wurtzite CdS / r2SCAN / calculated band gap: 1.63 eV; vs lab value: band gap = 2.4 eV (bulk)
chalcopyrite LiGaTe2 / r2SCAN+rVV10 / calculated band gap: 2.02 eV; vs lab value: band gap = 2.31 eV (chalcopyrite)
BaMn2As2 in I4/mmm / BEEF-vdW / calculated band gap: 0.34 eV; vs lab value: band gap = 0.86 eV (single crystal, infrared transmission)
BiTeI in P3m1, structure from r2SCAN with the rVV10 vdW correction / HSE06 with spin-orbit coupling / calculated band gap: 0.44 eV; vs lab value: band gap = 0.36 eV (trigonal polar layered, optical spectroscopy)
BaAg2SnS4 in I222, single point on the r2SCAN geometry / CAM-B3LYP / calculated band gap: 4.00 eV; vs lab value: band gap = 1.88 eV (orthorhombic, single crystal)
Tl3PS4 in Pnma / vdW-DF2 / calculated band gap: 2.15 eV; vs lab value: band gap = 2.0 eV (from S K emission and absorption edges, error 0.2 eV, X-ray emission and absorption)
rock-salt MgS / MS2 / calculated band gap: 3.37 eV
RbPSe6 in Pca21 / r2SCAN+D3 / calculated band gap: 2.14 eV
Cs2MgSn3Se8 in P2_12_12_1 / r2SCAN+D4 / calculated band gap: 1.74 eV; vs lab value: band gap = 1.92 eV (orthorhombic)
Ce3Pd3Bi4 in I-43d / HSE06 / calculated band gap: 0.00 eV
zinc-blende BeS, single point on the r2SCAN geometry / mBJ / calculated band gap: 4.15 eV; vs lab value: band gap = 5.5 eV
B1 LuN / PBE0 / calculated band gap: 1.53 eV; vs lab value: band gap = 1.6 eV (rock-salt)
distorted rutile MoO2 / vdW-DF-cx / calculated band gap: 0.00 eV
Na2In2GeSe6 in Cc / revPBE / calculated band gap: 1.49 eV; vs lab value: band gap = 2.47 eV (monoclinic)
Dy4GaSbS9 in Aea2, on the r2SCAN structure / LC-ωPBE (remark: 4f levels left out) / calculated band gap: 7.91 eV; vs lab value: band gap = 2.58 eV (orthorhombic)
Zn3As2 in P4_2/nmc / OFR2 / calculated band gap: 0.00 eV; vs lab value: Zn3As2 (tetragonal): band gap = 0.93 eV (300 K)
CsIO3 in R3m / HSEsol / calculated band gap: 4.20 eV; vs lab value: band gap = 4.2 eV (powder)
K4Ge(P2S6)2 in C2/c / r2SCAN0 / calculated band gap: 4.30 eV; vs lab value: K4Ge(P2S6)2 (monoclinic): band gap = 3.0 eV (single crystal)
tellurantimony (Sb2Te3) / HSE06, corrected for spin-orbit coupling / calculated band gap: 0.35 eV; vs lab value: band gap = 0.3 eV (rhombohedral)
EuVO4 in I4_1/amd / BLYP / calculated band gap: 0.00 eV
beta-RuP4 in P-1 / vdW-DF3-opt2 / calculated band gap: 1.05 eV; vs lab value: band gap = 0.64 eV (h, triclinic, powder, 400 to 550 K, thermal gap, twice the resistivity activation energy, resistivity vs temperature)
rock-salt RbF, single point on the r2SCAN geometry / HSE06 with spin-orbit coupling / calculated band gap: 7.64 eV; vs lab value: band gap = 10.3 eV
BaB6 in Pm-3m, single point on the r2SCAN geometry / HSE06 / calculated band gap: 0.40 eV
2H-SnS2, structure from r2SCAN with the rVV10 vdW correction / evGW0 / calculated band gap: 2.69 eV; vs lab value: band gap = 2.1 eV (n-type)
CdCl2-type MnCl2 / B3LYP (remark: it relaxed far from the starting structure) / calculated band gap: 5.22 eV
La2O2(SO4) in C2/c / r2SCANh / calculated band gap: 6.41 eV; vs lab value: band gap = 5.3 eV (monoclinic)
zinc-blende HgSe in F-43m, structure from r2SCAN with the rVV10 vdW correction / GLLB-SC / calculated band gap: 0.00 eV; vs lab value: band gap = 0.0 eV (zero-gap material)
double perovskite Ca2InNbO6 / HSE06 / calculated band gap: 5.15 eV
nichromite (NiCr2O4) / vdW-DF3-opt2 / calculated band gap: 0.00 eV; vs lab value: optical gap = 1.8 eV (spinel, ceramic, 298 K, UV-Vis absorption)
ThOS in P4/nmm / rev-vdW-DF2 / calculated band gap: 1.09 eV; vs lab value: band gap = 2.22 eV (single crystal, single-crystal optical absorption)
Ba2BiInSe5 in Cmc2_1, structure from r2SCAN with the rVV10 vdW correction / DD-r2SCANH with spin-orbit coupling / calculated band gap: 1.93 eV; vs lab value: band gap = 1.4 eV
alpha-MgH2 in P42/mnm / B3LYP / calculated band gap: 5.60 eV